Computed values

r2SCAN+rVV10 run on monoclinic LiHo(CN2)2 in C2/m, No. 12 finished: density ρ = 4.27 g cm⁻³
r2SCAN meta-GGA run on hexagonal Ca6NiP4 in P6_3mc, No. 186 finished: net spin moment = 0.00 μB per atom
r2SCAN meta-GGA run on cubic CdTc2O4 in Fd-3m, No. 227 finished: net spin moment = 0.57 μB per atom
r2SCAN meta-GGA run on Li3V4N8 in P-4 finished: site magnetic moment (max.) = 0.21 μB, spontaneous magnetization = 0.06 T, magnitude of the spin polarization at the Fermi level = 100 %, energy of the lowest non-ferromagnetic order relative to the ferromagnetic state = 10 meV per magnetic atom
r2SCAN+U run on monoclinic FePd2O6 in P2, No. 3 (remark: the magnetic order is undecided) finished: net spin moment = 0.11 μB per atom
DFT (PBE) run on orthorhombic K2ZrS3 in Cmc2_1, No. 36 finished: density ρ = 2.47 g cm⁻³, energy relative to competing phases = -120 meV atom⁻¹, cohesive energy of the solid = 4.36 eV atom⁻¹
r2SCAN meta-GGA run on cubic Ag7O8 in Fm-3m, No. 225 finished: net spin moment = 0.00 μB per atom
DFT (PBE) run on cubic Li2RhPd in Fm-3m, No. 225 finished: net spin moment = 0.00 μB per atom
r2SCANh run on trigonal LuHfSbO6 in P321, No. 150 finished: calculated direct band gap = 5.31 eV, density ρ = 8.35 g cm⁻³
r2SCAN meta-GGA run on trigonal HfBe2C2 in P-3m1, No. 164 finished: average volume per atom = 9.2 Å^3/atom
r2SCAN+rVV10 run on Cs2(OH)2·H2O in Imm2 finished: formation enthalpy = -1.35 eV atom⁻¹
r2SCAN meta-GGA run on rhombohedral Pb2CrOsO6 in R-3, No. 148 finished: density ρ = 10.29 g cm⁻³, energy relative to competing phases = 51 meV atom⁻¹, cohesive energy of the solid = 4.92 eV atom⁻¹
DFT (PBEsol) run on cubic Ba3In3Ge20 in Pm-3n, No. 223 finished: density ρ = 5.65 g cm⁻³, D(E_F) = 0.39 per eV per atom
r2SCAN+rVV10 run on Ca(OH)2·H2O in Pmc21 finished: average volume per atom = 8.2 Å^3/atom
r2SCAN meta-GGA run on tetragonal CsReO4 in I4_1/amd, No. 141 finished: density ρ = 4.93 g cm⁻³, energy relative to competing phases = 10 meV atom⁻¹, cohesive energy of the solid = 5.26 eV atom⁻¹ [observed: CsReO4 (orthorhombic H0_4, Pnma): density 4.99 g/cm³]
r2SCAN meta-GGA run on tetragonal BaGeF6 in P4_2/mcm, No. 132 finished: average volume per atom = 15.1 Å^3/atom [observed: BaGeF6 (R-3m): volume 13.63 Å³/atom (diffraction)]
r2SCAN+rVV10 run on orthorhombic TiSnS3 in Pnma, No. 62 finished: average volume per atom = 21.5 Å^3/atom
r2SCAN+U run on Mn2SeO6 in P312 finished: site magnetic moment (max.) = 4.28 μB, spontaneous magnetization = 0.99 T, energy of the lowest non-ferromagnetic order relative to the ferromagnetic state = 4 meV per magnetic atom
optB86b-vdW run on monoclinic PNH3I3 in Cm, No. 8 finished: density ρ = 4.01 g cm⁻³
r2SCAN meta-GGA run on cubic Cs2LiLuF6 in Fm-3m, No. 225 finished: formation enthalpy = -3.57 eV atom⁻¹
HSE06 with spin-orbit coupling run on triclinic Pt3BrCl5 in P1, No. 1 finished: calculated energy band gap = 2.22 eV
DFT (PBE) run on orthorhombic Hf2BN in Cmcm, No. 63 finished: average volume per atom = 12.4 Å^3/atom
r2SCAN meta-GGA run on hexagonal TlTaS3 in P6_3mc, No. 186 finished: density ρ = 6.31 g cm⁻³, energy relative to competing phases = 64 meV atom⁻¹, cohesive energy of the solid = 4.68 eV atom⁻¹
r2SCAN+rVV10 run on monoclinic Hg4O2BrF in Cc, No. 9 finished: formation enthalpy = -0.67 eV atom⁻¹
r2SCAN+rVV10 run on orthorhombic LiEuSb in Pnma, No. 62 finished: formation enthalpy = -1.12 eV atom⁻¹
r2SCAN meta-GGA run on hexagonal BaTa2O6 in P6_3/mcm, No. 193 finished: density ρ = 7.02 g cm⁻³, energy relative to competing phases = 15 meV atom⁻¹, cohesive energy of the solid = 7.16 eV atom⁻¹ [observed: BaTa2O6 (hexagonal, P6/mmm): density 7.65 g/cm³ (experimental density)]
HSEsol run on monoclinic Y2BrCl2 in C2/m, No. 12 finished: calculated direct band gap = 1.30 eV, density ρ = 4.15 g cm⁻³, energy relative to competing phases = 10 meV atom⁻¹
r2SCAN meta-GGA run on hexagonal LaPt2B in P6_222, No. 180 finished: G = 35 GPa, elastic modulus (E) = 97 GPa
r2SCAN meta-GGA run on δ′-Ti2N finished: formation enthalpy = -1.44 eV atom⁻¹ [observed: Ti2N (P42/mnm): formation enthalpy -397.4 kJ/mol (handbook value quoted as experimental)]
the Bethe-Salpeter equation (on r2SCAN's bands) run on triclinic LiSi2BO6 in P1, No. 1 finished: BSE binding energy of the lowest singlet exciton = 0.852 eV, singlet–triplet exchange splitting of the lowest exciton = 77.2 meV
PBE with independent particles and HSE06's gap, where absorption reaches 1 per μm run on monoclinic LiNdS2 in Pm, No. 6, gap: HSE06, wavelength: 589, thickness: 500 (remark: by direct transitions alone, 1.63 eV above the indirect gap) finished: optical absorption edge taken at α = 1 μm⁻¹ = 2.46 eV
HSE06 hybrid DFT run on rhombohedral Li2SiF6 in R3, No. 146 finished: net spin moment = 0.00 μB per atom